With r²SCAN+rVV10, we obtain for RbReO$_{4}$ (I4$_{1}$/a, tetragonal) a heat of formation of -2.06 eV per atom. Measurements on it find a formation enthalpy of -1.905 eV/atom (evaluated thermochemical data).
With the study of adsorption in HSE06+D4 (starting from r²SCAN's structures), we obtain for the (010) face of wolframite NiWO$_{4}$ an E$_{ads}$ of OH (HSE06+D4) of 1.976 eV.